DFT results

rhombohedral ordered Hg0.5Zn0.5S0.5Te0.5 (#160), Hg_S^× center, supercell of 28 atoms
functional: PBE+D3
computed widest DOS gap near the Fermi level EF: 0.599 eV
computed HOMO-LUMO energy gap ΔEHL: 0.000 eV

tetragonal LiKSe (#129), Ag_Li center, 1/16 substitution
functional: DFT (PBEsol)
computed widest DOS gap near the Fermi level EF: 2.344 eV
computed HOMO-LUMO energy gap ΔEHL: 2.344 eV

monoclinic ordered Ge0.8Si0.2 (#12)
functional: r2SCANh
computed widest DOS gap near the Fermi level EF: 1.231 eV
computed HOMO-LUMO energy gap ΔEHL: 1.231 eV
experiment: Ge0.8Si0.2 (diamond, random alloy, Fd-3m): band gap 0.85 eV (300 K)

hexagonal Sn3Mg2O8 (#186), Va_Mg^× center (4-fold site), supercell of 26 atoms
functional: HSE06@PBE
remark: doubtful
computed widest DOS gap near the Fermi level EF: 1.923 eV

trigonal HfSSe (#156)
functional: PBE0
computed widest DOS gap near the Fermi level EF: 1.587 eV
computed HOMO-LUMO energy gap ΔEHL: 1.587 eV

trigonal ordered In0.5Al0.5P0.5As0.5 (#156), Va_In^× center, supercell of 36 atoms
functional: DFT (r2SCAN)
computed widest DOS gap near the Fermi level EF: 1.109 eV
computed HOMO-LUMO energy gap ΔEHL: 0.000 eV

trigonal InSb (indium(III) antimonide) (#156), Ga_In center, 1/18 substitution
functional: r2SCANh
computed widest DOS gap near the Fermi level EF: 0.330 eV
computed HOMO-LUMO energy gap ΔEHL: 0.330 eV
experiment: undoped InSb (F-43m): band gap 0.16 eV

Ga4Al3Sb7 (Cm)
functional: PW91
computed widest DOS gap near the Fermi level EF: 0.610 eV
computed HOMO-LUMO energy gap ΔEHL: 0.610 eV

monoclinic BiCdS2Br (#12), Va_Bi^× center, supercell of 30 atoms
functional: DFT (r2SCAN)
computed widest DOS gap near the Fermi level EF: 1.754 eV
computed HOMO-LUMO energy gap ΔEHL: 0.000 eV

trigonal ordered ZnS0.5Se0.5 (#156), As_Se center, +3% equibiaxial strain parallel to (0001), As doping level 16.7%
functional: B3LYP
computed widest DOS gap near the Fermi level EF: 1.939 eV
computed HOMO-LUMO energy gap ΔEHL: 0.000 eV

rhombohedral SnSi5C6 (#146), In_Si center (site 1 of 3), doped with 20% indium
functional: DFT (PBEsol)
computed widest DOS gap near the Fermi level EF: 1.977 eV
computed HOMO-LUMO energy gap ΔEHL: 0.000 eV

sulvanite-type copper vanadium selenide, Se_i^× center, supercell of 32 atoms
functional: DFT (r2SCAN)
computed widest DOS gap near the Fermi level EF: 0.646 eV
computed HOMO-LUMO energy gap ΔEHL: 0.646 eV